crystal & space group & case & expt. & method & remark & result \\
\hline
O6PbSrTi2 & Imm2 & uniaxial strain ε = +1.5% along [001] & - & DFT (PBE) & - & mean electron effective mass 0.87 m_e \\
MoS4V & P-6m2 & - & - & DFT-LDA & doubtful & volume 16.4 Å³/atom \\
LiNbO3-type lithium metatantalate & - & uniaxial strain ε = +1% along [11-20] & - & DFT (PBEsol) & doubtful & hole mass (harmonic mean over directions) 2.295 m_e \\
Ga2N7Sc5 & R-3m & - & - & MACE-MPA-0 (machine-learned potential) & - & bulk modulus 203 GPa \\
C3Ge5Si8 & Pm & - & - & GFN1-xTB (tight binding) & - & density of states within about 0.4 eV of the Fermi level 0.275 states/eV per atom \\
GeSnTe2 & P4/mmm & biaxially strained by +1% in the (100) plane & - & DFT (PBEsol) & - & lowest optical phonon at the zone centre (negative if imaginary) -94.10 cm⁻¹ \\
indium monoantimonide & - & [001] axis strained by +1%, remaining dimensions unchanged & unstrained InSb (zincblende, F-43m): band gap = 0.18 eV (298 K) & LAK & - & calculated band gap 0.00 eV \\
Fe2Mn2Ni3Pd & Pmmm & uniaxial strain ε = +1.5% along [010] & - & r2SCAN meta-GGA & - & density of states within about 0.2 eV of the Fermi level 0.526 states/eV per atom; spin polarisation near the Fermi level -45.98 %; largest spin moment on one atom 3.777 μB \\
beta-quartz silicon(IV) oxide & - & - & a = 5, c = 5.5 Å (β-quartz), density = 2.53 g/cm³ (β-quartz, high-temperature form) & DFT (PBE) & - & lattice constant a 5.107 Å; lattice constant c 5.588 Å; density 2.371 g/cm³; mean distance to the nearest neighbour 1.623 Å; shortest distance from Si to another atom 1.623 Å \\
AlAuP2Pt10 & Pmmm & - & - & MACE-MPA-0 (machine-learned potential) & without LO-TO splitting & highest zone-center phonon frequency 341 cm-1 \\
zinc-blende mercury(II) telluride & - & +3% shear deformation between [110] and [001] & - & DFT (PBE) & - & energy relative to the unstrained cell 1.839 meV/atom; shear stress 0.535 GPa \\
zinc-blende boron monophosphide & F-43m & uniaxial strain ε = +3% along [111] & unstrained BP (zinc blende, F-43m): highest zone-centre phonon = 794 cm⁻¹ (300 K, Raman scattering) & DFT (PBE) & without LO-TO splitting & highest zone-center phonon frequency 792 cm-1 \\
ZrTi2VSi8 & Pmm2 & - & - & MACE-MPA-0 (machine-learned potential) & - & bulk modulus 132 GPa \\
GaAl4P5 & I-4m2 & +1% biaxial strain in the (001) plane & - & DFT (PBE) & - & lowest optical phonon at the zone centre (negative if imaginary) 90.74 cm⁻¹; mean electronic relative permittivity 8.651; long-wavelength refractive index (mean over directions) 2.941 \\
double perovskite Ba2NbO6Sc & - & - & - & PET-OMat-S (machine-learned potential) & - & lowest optical phonon at the zone centre (negative if imaginary) 97.07 cm⁻¹ \\
AsGa3InP3 & Cm & biaxially strained by -1% in the (001) plane & - & HSE06@PBE & - & calculated band gap 1.80 eV \\